DFT results

Sc2Se, slab cut parallel to the (100) plane, thickness: approx. 7 Å by v2-sregTM => work function 3.56 eV
PdY2Ge in P2_1/m, #11 by DFT (r2SCAN) => lattice constant a 5.840 Å, lattice constant b 4.309 Å, lattice constant c 7.788 Å, density 6.439 g/cm³, mean distance to the nearest neighbour 2.857 Å, β of the conventional cell 110.1 °
TiS in P6_3/mmc, #194, In atom occupying a Ti lattice site, substituted fraction x = 1/18 by hybrid DFT (HSE06) => density of states within about 0.4 eV of the Fermi level 0.339 states/eV per atom
Al3Ga4ZnSr2 in P-4m2, #115, neutral Ga vacancy (site 1 of 3), periodic cell with 30 atoms by DFT (PBEsol) => density of states within about 0.4 eV of the Fermi level 0.304 states/eV per atom
BaCe2ZnS5 in I4/mcm by DFT (PBEsol) => largest spin moment on one atom 0.892 μB
CoTiGe, slab cut parallel to the (10-10) plane, about 10 Å thick, orientation given in the ordered crystal's axes, with palladium in place of the outermost cobalt by vdW-DF-C09 => density of states within about 0.2 eV of the Fermi level 0.866 states/eV per atom
Ba2YPdO6 in Fm-3m, neutral Ba interstitial, 40-atom cell by DFT (r2SCAN) => largest shift of a host atom 0.657 Å
MnGe in P6/mmm, (10-10) surface, 7.2 Å film by DFT (r2SCAN) => theoretical band gap 0.00 eV; vs lab value: bulk MnGe (P213): band gap = 0 eV (a metal, no gap)